Calculated properties

At the PBE0 level, BaHgS2 in Pmc2_1 shows a calculated energy gap of 2.65 eV.
At the G0W0 from r2SCAN level, K2AgVS4 in Fddd (on the r2SCAN+rVV10 structure) shows a calculated energy gap of 2.64 eV.
According to r2SCANh, TlPbI3 in Cmcm has a calculated energy gap of 3.00 eV. As measured, it has a band gap of 2.17 eV (single crystal, UV-vis-IR absorption spectroscopy).
At the DFT-PBE level, iron(II) aluminate (FeAl2O4) in Fd-3m shows a calculated energy gap of 0.00 eV.
At the DFT-HSE06 level, CeWO4Cl in Pc (on the r2SCAN+U structure) shows a calculated energy gap of 2.81 eV.
According to r2SCAN0, chalcopyrite silver aluminum disulfide in I-42d has a calculated energy gap of 4.21 eV. Experiment gives it a band gap of 3.13 eV (chalcopyrite).
According to LC-ωPBE, neodymium orthovanadate (NdVO4) in I4_1/amd (on the r2SCAN structure) (remark: 4f levels left out) has a calculated energy gap of 9.99 eV. Measurements on NdVO4 (I41/amd) find an optical gap of 3.72 eV (zircon, single crystal, 298 K, direct, optical absorption).
According to DFT-HSE06, Li2WO3(TeO3) in P21/c has a calculated energy gap of 4.90 eV.
According to HSE06 with spin-orbit coupling, BaLa2In2S7 in Pbam (on the r2SCAN structure) has a calculated energy gap of 2.23 eV.
At the evGW0 level, β-SrCN2 in R-3m (on the r2SCAN structure) shows a calculated energy gap of 5.76 eV.
At the B3LYP level, Bi3O4Cl in C2/c (on the r2SCAN structure) shows a calculated energy gap of 4.05 eV. In experiments on it, the band gap is 3.16 eV (powder, optical absorption edge).
At the vdW-DF3-opt2 level, lithium trihydrogen selenite (Li(H2SeO3)(HSeO3)) in Pc shows a calculated energy gap of 4.21 eV. Experimentally, it has an optical gap of 4.9 eV (single crystal, 293 K, optical absorption edge).
According to PBE0, BiCu3S3 in P212121 has a calculated energy gap of 2.45 eV. Experiment gives it an optical gap of 1.4 eV (direct forbidden Tauc fit, optical absorption).
At the G0W0 from HSE06 level, K2Sn2S5 in C2/c (on the r2SCAN+rVV10 structure) shows a calculated energy gap of 3.02 eV. Measurements on K2Sn2S5 (C2/c) find a band gap of 2.36 eV (monoclinic).
According to r2SCAN-L, alpha-tungsten(VI) chloride has a calculated energy gap of 1.80 eV.
At the LC-ωPBE level, Nd4InSbS9 in P4_32_12 (on the r2SCAN structure) (remark: 4f levels left out) shows a calculated energy gap of 7.92 eV. Measurements on Nd4InSbS9 (tetragonal) find a band gap of 2.12 eV.
According to DFT-PBE, cubic strontium difluoride has a calculated energy gap of 6.78 eV.
At the evGW0 level, Sr-åkermanite (Sr2MgSi2O7) in P-421m (on the r2SCAN structure) shows a calculated energy gap of 8.08 eV. In experiments on it, the optical gap is 7.29 eV (powder, 10 K, host exciton peak in synchrotron VUV excitation spectrum).
At the G0W0 from HSE06 level, NaSb in P21/c (on the r2SCAN+rVV10 structure) shows a calculated energy gap of 1.19 eV. Experiment gives it a band gap of 0.82 eV.
At the LC-ωPBE level, zinc blende aluminium arsenide in F-43m (on the r2SCAN structure) shows a calculated energy gap of 6.30 eV. In experiments on it, the band gap is 2.16 eV (cubic, indirect).
At the revPBE level, lanthanum orthoferrite perovskite in Pnma shows a calculated energy gap of 0.81 eV.
At the G0W0 from HSE06 level, RbPb2Br5 in I4/mcm (on the r2SCAN+rVV10 structure) shows a calculated energy gap of 4.92 eV. When it is measured, the optical gap is 3.42 eV (polarized optical absorption edge).
According to DFT-HSE06, chalcopyrite silver aluminum diselenide in I-42d has a calculated energy gap of 2.29 eV. Measurements on it find a band gap of 2.55 eV (chalcopyrite).
At the revTPSS level, rhodochrosite (manganese(II) carbonate) in R-3c shows a calculated energy gap of 2.65 eV.